Simulation summary

C<sub>8</sub>H<sub>20</sub>Cl<sub>4</sub>CuN<sub>2</sub>O<sub>4</sub> (space group P2<sub>1</sub>/c, No. 14) | r2SCAN+rVV10 | energy of formation -0.56 eV per atom
La<sub>2</sub>Zn<sub>2</sub>SbAsO<sub>2</sub> (space group P4mm, No. 99) | HSE06 | calculated band gap 0.86 eV
MoGaAl<sub>4</sub> (space group Cmc2<sub>1</sub>, No. 36) | r2SCAN | mean Bader basin volume (Mo) 23.1 Å³ | mean Bader basin volume (Ga) 18.3 Å³ | mean Bader basin volume (Al) 12.6 Å³
C17H10AgF5N4O2 (space group P-1) | r2SCAN+rVV10 shifted to the HSE06 gap | refractive index at 589 nm (at 37° from c) 1.57 | refractive index at 589 nm (at 39° from b) 1.97 | refractive index at 589 nm (at 36° from a) 2.08
Na<sub>2</sub>Ni<sub>2</sub>B<sub>12</sub>O<sub>21</sub> (space group C2/c, No. 15) | r2SCAN+U | mean spins with what they induce (Ni) 2 μB
Ba<sub>2</sub>Mg<sub>6</sub>AgGa (space group R-3m, No. 166) | r2SCAN | interband ε2 (0.5 eV) 41 | interband ε2 (0.75 eV) 39 | interband ε2 (1 eV) 41 | interband ε2 (1.25 eV) 35 | interband ε2 (1.5 eV) 30 | interband ε2 (2 eV) 22
NbNi<sub>2</sub>Pt<sub>2</sub> (space group C2/c, No. 15) | r2SCAN | mean interband ε2 from 800 to 2500 nm 53
Fe<sub>5</sub>Ni<sub>6</sub>Pd (space group Cmmm, No. 65) | r2SCAN (remark: metallic, and in good metals electrons carry most of the heat) | bulk over shear modulus 2.43 | longitudinal sound speed 5.74 km/s | transverse sound speed 2.96 km/s | mean sound speed 3.31 km/s | Debye temperature 437 K | minimum lattice thermal conductivity 1.3 W/(m K)
Mn<sub>3</sub>Rh<sub>4</sub>Sn (space group I4/mmm, No. 139) | r2SCAN | states at Fermi level with spin-orbit coupling 0.49 per eV per atom
Rb2Cu2TiS4 (space group P42/mcm) | HSE06 | calculated band gap 2.64 eV [measured: band gap 2.19 eV (optical absorption)]
Ti<sub>5</sub>VSb<sub>2</sub> (space group P-4m2, No. 115) | r2SCAN | electrons per atom (filled shells, Ti 3d) 3.1 | band centre from the Fermi level (filled shells, Ti 3d) -1.32 eV | electrons per atom (filled shells, V 3d) 4.0 | band centre from the Fermi level (filled shells, V 3d) -1.40 eV | electrons per atom (filled shells, Sb 5s) 1.5 | band centre from the Fermi level (filled shells, Sb 5s) -10.68 eV
Mg<sub>5</sub>Zn<sub>4</sub> (space group P6<sub>3</sub>/mcm, No. 193) | r2SCAN | mean Bader charge (Mg) 1.49 e | mean Bader charge (Zn) -1.86 e
ZnMnGa<sub>4</sub>Se<sub>8</sub> (space group P-4, No. 81) | r2SCAN+rVV10 | largest spin moment within a sphere 4.25 μB
AgSb5O13 (space group Cmcm) | HSE06 | calculated least direct gap 2.17 eV | calculated band gap with spin-orbit coupling 2.06 eV | calculated least direct gap with spin-orbit coupling 2.07 eV
CrSbTe<sub>3</sub> (space group Pnma, No. 62) | r2SCAN+rVV10 | hole mass (along c) 0.76 m_e | hole mass (along a) 0.77 m_e | hole mass (along b) 0.89 m_e
HoSbO<sub>4</sub> (space group P2<sub>1</sub>/c, No. 14) | r2SCAN | electron density of states mass 0.50 m_e | effective density of conduction states at 300 K 8.8e+18 per cm³ | distance to the next conduction band 1.62 eV | hole mass 5.5 m_e | hole density of states mass 7.1 m_e | effective density of valence states at 300 K 4.7e+20 per cm³